CeCs$_2$Cl$_6$(0001) surface (P$\bar{3}$m1), film thickness 6.0 Å by DFT-HSE06 -> average nearest-neighbor distance ⟨d$_{NN}$⟩ 2.835 angstrom, height difference between the highest and lowest nuclei in the film 2.953 angstrom, minimum distance between any two atoms 2.608 angstrom
Ni$_3$CoFe (Cmcm) by DFT-PBEsol -> ΔH$_f$ -0.05 eV atom⁻¹
Sn$_2$Au$_2$Sb (Cmc2$_1$) by DFT-PBEsol -> lowest Γ-point phonon frequency excluding acoustic modes (imaginary reported as negative) 21.94 cm^-1
ZnZr$_4$Hf(1 0 1) surface (P4/mmm), film thickness 12.2 Å by DFT-r2SCAN -> E$_{surf}$ 1.85 J/m^2
W$_4$NbTiN$_6$ (Pmm2) by DFT-r2SCAN -> density of states within about 0.4 eV of the Fermi energy 0.399 states/eV per atom
MoW$_3$Se$_4$Te$_4$ (P$\bar{6}$m2) by optB88-vdW -> calculated widest band gap in the vicinity of the Fermi level 0.484 eV, calculated gap between the highest occupied and lowest unoccupied levels 0.484 eV
Ca$_4$Sr$_2$Ba(11$\bar{2}$0) surface (P3m1), film thickness 4.0 Å by DFT-r2SCAN -> average nearest-neighbor distance ⟨d$_{NN}$⟩ 4.026 angstrom, height difference between the highest and lowest nuclei in the film 2.869 angstrom, minimum distance between any two atoms 3.935 angstrom
wurtzite-derived Zn$_2$PN$_3$, cobalt substituting for phosphorus (CoP), site fraction 1/6 by DD-RSH-CAM -> calculated widest band gap in the vicinity of the Fermi level 3.137 eV, calculated gap between the highest occupied and lowest unoccupied levels 3.137 eV [observed: undoped Zn2PN3 (Cmc21): band gap = 3.8 eV (powder, 295 K, diffuse reflectance)]
Rh$_5$W(10$\bar{1}$0) surface (P$\bar{6}$2m), film thickness 8.1 Å by DFT-PBEsol -> density of states within about 0.2 eV of the Fermi energy 1.487 states/eV per atom
CdTlRbSe$_2$ (C2/m) by DFT-PBEsol -> transverse acoustic velocity v$_T$ in polycrystalline form 1.116 km s⁻¹, Debye temperature derived from elastic moduli 115.6 K
Al$_8$CuCoRu$_6$ (P4/mmm), neutral cobalt on the ruthenium site (CoRu) (site 3 of 4), vs. pure elements, 32 atoms/cell by DFT-PBEsol -> E$_{form}$ 0.11 eV
ZrPbTl$_2$Se$_4$ (C2/c), hafnium substituting for zirconium (HfZr), site fraction 1/4 by DFT-PBEsol -> calculated widest band gap in the vicinity of the Fermi level 0.427 eV, calculated gap between the highest occupied and lowest unoccupied levels 0.427 eV
Zn$_2$Pt$_4$Sc$_7$Zr (C2/m), small pair separation by HISS (remark: doubtful: it includes the strain energy of another functional's geometry) -> pairwise interaction energy ΔE$_{int}$ (positive = repulsive) 0.007 eV
MoNb$_2$TaS$_8$ (Pmm2), neutral niobium self-interstitial ($\mathrm{Nb_{i}}$), vs. pure elements, 24 atoms/cell by HSE06+D3(BJ) (remark: doubtful: it includes the strain energy of another functional's geometry) -> E$_{form}$ -3.22 eV
Nb$_3$Se$_4$ (P6$_3$/m), lithium substituting for niobium (LiNb), site fraction 1/12 by DFT-PBEsol -> density of states within about 0.4 eV of the Fermi energy 0.411 states/eV per atom
skippenite (Bi2Se2Te) (R-3m), Br substituting for Se, 1 in 14 by PBEsol+D3(BJ) (remark: doubtful: it includes the strain energy of another functional's geometry) -> substitutional energy -0.32 eV
TiSc$_2$SrO$_6$ (Pmn2$_1$), sodium substituting for strontium (NaSr), site fraction 1/4 by DFT-r2SCAN -> calculated widest band gap in the vicinity of the Fermi level 3.017 eV, calculated gap between the highest occupied and lowest unoccupied levels 0.477 eV
B$_4$PAs$_2$Sb(0 1 0) surface (Cm), film thickness 3.4 Å by EV93 -> electron affinity 3.81 eV
CaZnGa3 (I4mm) by DFT-r2SCAN -> lattice parameter a 4.158 angstrom, cell length c 11.04 angstrom, D$_{calc}$ 5.475 g cm⁻³, average nearest-neighbor distance ⟨d$_{NN}$⟩ 2.638 angstrom, minimum distance between any two atoms 2.441 angstrom
Ti$_4$GeN$_2$ (Cmcm), indium substituting for germanium (InGe), site fraction 1/6 by DFT-r2SCAN -> density of states within about 0.4 eV of the Fermi energy 0.477 states/eV per atom
InSbTe3 (Pnma), sheet, 3 layers by HSE06+D3(BJ) -> calculated minimum direct band gap 1.220 eV, directionally averaged hole effective mass (harmonic mean) 0.376 m₀
RbK4CuSb2 (R-3m), neutral O interstitial, 32-atom cell, from the pure elements by MS0 (remark: doubtful: it includes the strain energy of another functional's geometry) -> E$_{form}$ -2.53 eV
MgRuNiGa (F-43m), neutral Ni-on-Ga antisite, 32-atom cell by vdW-DF-cx -> density of states within about 0.4 eV of the Fermi energy 0.605 states/eV per atom
Cu$_2$Ni$_7$(10$\bar{1}$0) surface (P$\bar{6}$2m), film thickness 11.7 Å by MACE-MPA-0 (machine-learned potential) -> E$_{surf}$ 1.97 J/m^2
HgAg$_2$GeSe$_4$(1 0 0) surface (I$\bar{4}$2m), film thickness 14.7 Å by DFT-HSE06 -> electron affinity 5.31 eV
LaZnAs2, (100) film, about 8 Å thick (on the ordered crystal's own axes) by DFT-r2SCAN -> density of states within about 0.2 eV of the Fermi energy 0.182 states/eV per atom
Hf3Pt2Se10 (C2/m), sheet, 2 layers by r2SCAN+D3(BJ) -> cleaving energy 0.36 J/m^2
L21 AlCu$_2$Ti, manganese substituting for aluminum (MnAl), site fraction 1/8 by TM -> density of states within about 0.4 eV of the Fermi energy 0.461 states/eV per atom, spin polarization near E$_F$ -14.95 %, net magnetic moment of the simulation cell (spin only) 4.085 μB, maximum atom-resolved spin moment 3.585 μB
AlAuS$_2$(1 1 0) surface (P2/c), film thickness 9.4 Å by HISS -> electron affinity 4.69 eV
Pd$_3$Mg$_2$Si (R$\bar{3}$m) by DFT-HSE06 -> density of states within about 0.4 eV of the Fermi energy 0.192 states/eV per atom
Ti$_2$TaSi$_3$(1 0 0) surface (P2/m), film thickness 8.4 Å by DFT-r2SCAN -> calculated band-gap energy 0.00 eV
Sc4BiAs2 (P21/m), Sb substituting for Bi, 1 in 4 by DFT-r2SCAN -> lattice parameter a 3.953 angstrom, unit-cell parameter b 12.88 angstrom, cell length c 6.627 angstrom, average distance from the dopant site to its 6 nearest neighbors 3.006 angstrom, atomic volume change ΔΩ/Ω$_0$ -0.504 %